Simulation summary

compound  space group  case  functional  remark  result  experimental value
InSb3Se3Te3  Cm  -  MACE-MPA-0+D3(BJ) (machine-learned potential)  -  frequency of the lowest Γ-point optical mode (negative values denote imaginary frequencies) 39.07 cm^-1  -
ordered FeSe0.5Te0.5  P-6m2  -  WC  doubtful: it includes the strain energy of another functional's geometry  formation energy 0.0 eV per atom  -
GeSi9  R3m  -  HSEsol  -  calculated largest energy gap near the Fermi level 1.062 eV; calculated electronic gap between occupied and empty levels 1.062 eV  -
Al6PAs5  Cm  neutral As-site vacancy (V(As)) (site 3 of 5), 24-atom simulation cell, with respect to the elemental phases  DFT-PBE  -  formation energy 3.7 eV  -
NiCuAl3  P3m1  (11-20)-oriented surface, film 4.1 angstroms in thickness  DFT (LDA)  doubtful: it includes the strain energy of another functional's geometry  surface energy per unit area 1.7 J m⁻²  -
CdO  P4_2/mnm  (0 0 1)-oriented surface, film 7.2 angstroms in thickness  DFT (r2SCAN)  -  surface energy per unit area 1.1 J m⁻²  CdO (Fm-3m): mean surface energy 0.5 J/m² (rough surface enthalpy from heat of dissolution of powder, heat of solution calorimetry)
ordered Si0.5Ge0.5  I2_12_12_1  Si-site In (In(Si)) (site 2 of 2), on 1 of 16 sublattice sites  PET-OMAD-S (machine-learned potential)  -  substitution energy 0.9 eV  -
ordered Cd0.5Zn0.5  P-6m2  (11-20)-oriented surface, film 8.7 angstroms in thickness  revPBE  -  surface energy per unit area 0.6 J m⁻²  -
brucite MgH2O2  P-3m1  two-dimensional crystal, layer count 2  PBE+D3(BJ)  -  VBM depth below vacuum 4.5 eV  -
TiNiSi2  Pmn21  -  DFT-PBE  -  average volume per atom 13 Å^3/atom  -
alpha-Fe  -  (0 0 1)-oriented surface, film 8.5 angstroms in thickness  DFT (r2SCAN)  -  calculated energy gap 0.0 eV  bulk Fe (Im-3m): band gap 0 eV (a metal, no gap)
cubic AlP  -  -  DFT-PBEsol  -  maximum zone-centre vibrational frequency of the computational cell 434.1 cm^-1  -
Sn2AsI  R-3m  (11-20) surface, 6.4 Å film  RPBE  -  vacuum work function 4.0 eV  -
cubic BaZrO3  -  Zr-site Ga (Ga(Zr)), on 1 of 8 sublattice sites  DFT-PBEsol  -  lattice parameter along the a axis 4.171 Å; ⟨d⟩ from the doped site to its 6 NNs 2.058 Å; volume change per atom -1.379 %  -
SeO2  Pmc2_1  O-site P (P(O)) (site 1 of 3), on 1 of 16 sublattice sites  PBE+D3(BJ)  -  total spin moment m_s of the cell 1 Bohr magnetons; largest single-site spin moment (m_max) 0.299 Bohr magnetons  -
keatite (SiO2)  P4_32_12  (0 0 1)-oriented surface, film 4.6 angstroms in thickness  DFT-PBEsol  -  calculated minimum vertical band gap 1.712 eV  bulk SiO2 (P42/mnm): optical gap 8.75 eV (single crystal, 290 K, optical absorption threshold)
BaRhAgAs2  I-4m2  (1 0 0)-oriented surface, film 4.4 angstroms in thickness  PET-MAD-S 1.6 (machine-learned potential)  -  surface energy per unit area 0.6 J m⁻²  -
GeSn2N4  P2_1/m  -  MACE-MPA-0 (machine-learned potential)  -  formation energy 0.1 eV per atom  -
Co2Ni2Cu  R-3m  (10-11)-oriented surface, film 6.4 angstroms in thickness  DFT-PBEsol  -  near-Fermi-level density of states (DOS, window half-width ≈ 0.2 eV) 1.281 states/eV per atom; spin polarization around the Fermi energy -74.78 %; largest single-site spin moment (m_max) 1.819 Bohr magnetons  -
In2YAlN4  Pm  Cd substituting for Y, 1 in 4  DFT-PBE  doubtful: it includes the strain energy of another functional's geometry  substitution energy 5.0 eV  -
Fe3Pt4Ni5  Pmmm  -  r2SCAN+rVV10  doubtful: it includes the strain energy of another functional's geometry  formation energy -0.3 eV per atom  -
ordered Mg0.6Zn0.4O  I4/mmm  Zn-site In (In(Zn)), 25% In doping  DFT (r2SCAN)  -  lattice parameter along the a axis 2.959 Å; lattice constant c 23.77 Å; ⟨d⟩ from the doped site to its 6 NNs 2.391 Å; volume change per atom 9.841 %  -
gamma-LiAlO2  -  (0 0 1)-oriented surface, film 4.7 angstroms in thickness  HSE06@PBE  -  calculated energy gap 5.1 eV  -
Ge3C  P3m1  neutral Ge-site vacancy (V(Ge)) (site 2 of 6), 32-atom supercell  PBE+D3(BJ)  -  near-Fermi-level density of states (DOS, window half-width ≈ 0.4 eV) 0.164 states/eV per atom  -
PdAu  R-3m  (11-20)-oriented surface, film 5.6 angstroms in thickness  rSCAN  -  vacuum work function 5.2 eV  -
rutile HfO2  P42/mnm  (001) surface, 8.0 Å film  DFT-PBEsol  -  surface energy per unit area 2.1 J m⁻²  -
MgLaAuAl  F-43m  (110) surface, 7.6 Å film  DFT-PBE  -  vacuum work function 3.5 eV  -
ordered Sn0.5Ge0.5  F-43m  neutral Sn-site vacancy (V(Sn)), 32-atom simulation cell, Sn-rich chemical potentials  PET-MAD-S 1.6 (machine-learned potential)  -  formation energy 2.9 eV  -
BaCaTiNbO6  Pmmm  -  DFT-PBEsol  -  formation energy -3.1 eV per atom  -
ordered Ge1.5Si1.5N4  R3  Si-site Al (Al(Si)), on 1 of 6 sublattice sites  SCAN  doubtful  total spin moment m_s of the cell 0.001 Bohr magnetons; largest single-site spin moment (m_max) 0.000 Bohr magnetons  -
ilmenite CdSnO3  -  (11-20)-oriented surface, film 11.0 angstroms in thickness  DFT-PBEsol  -  CBM depth below vacuum 5.8 eV  -
Ga2AlPAs2  Imm2  -  HSE06@PBE  -  calculated energy gap 2.0 eV  -